Simulation summary

intermetallic MnFeCo in #156
functional: DFT-PBEsol
remark: doubtful
volume: 10.1 Å³/atom

hcp La in P63/mmc
functional: MACE-MPA-0 (machine-learned potential)
volume: 37.4 Å³/atom
lab value: La (Fm-3m): volume 37.30 Å³/atom (diffraction)